{"formula": "Fe9Ge", "sg": "No. 12", "case": "ferromagnetic order", "xc": "DFT (PBEsol)", "volume [Å³/atom]": 11}
{"formula": "AuRhO2", "sg": "No. 194", "xc": "N12", "volume [Å³/atom]": 13}
{"formula": "VNi", "sg": "Pmma", "xc": "SevenNet-0 (machine-learned potential)", "volume [Å³/atom]": 12}
{"formula": "TiCoFe4", "sg": "No. 216", "xc": "DFT (r2SCAN)", "remark": "doubtful", "volume [Å³/atom]": 13}
{"formula": "ordered MgS0.5Te0.5", "sg": "No. 122", "xc": "DFT (PBEsol)", "volume [Å³/atom]": 27}
{"formula": "V2Co4PtGeSi4", "sg": "No. 107", "case": "P = 5 GPa", "xc": "DFT (r2SCAN)", "volume [Å³/atom]": 11}
{"formula": "CuInS2", "sg": "No. 39", "xc": "MACE-MPA-0 (machine-learned potential)", "volume [Å³/atom]": 22, "measured": "CuInS2 (I-42d): volume 21.04 Å³/atom (diffraction)"}
{"formula": "MnH12TeO9", "sg": "No. 146", "case": "P = 3 GPa", "xc": "DFT (PBEsol)", "volume [Å³/atom]": 8}
{"formula": "CaF2", "sg": "No. 194", "case": "P = 12 GPa", "xc": "hybrid DFT (HSE06)", "volume [Å³/atom]": 11, "measured": "CaF2 (Fm-3m) at ambient pressure: volume 13.50 Å³/atom (100 K, diffraction)"}
{"formula": "La2NiSnO6", "sg": "No. 123", "case": "P = 4.5 GPa", "xc": "MACE-MPA-0 (machine-learned potential)", "volume [Å³/atom]": 13}
{"formula": "C10H8Br2Cl2N2Pt", "sg": "No. 2", "case": "P = 2 GPa", "xc": "optB88-vdW", "volume [Å³/atom]": 12, "measured": "C10H8Br2Cl2N2Pt (P-1) at ambient pressure: volume 13.07 Å³/atom (150 K, diffraction)"}
{"formula": "ScTiTa2O8", "sg": "P2", "xc": "DFT (r2SCAN)", "volume [Å³/atom]": 11}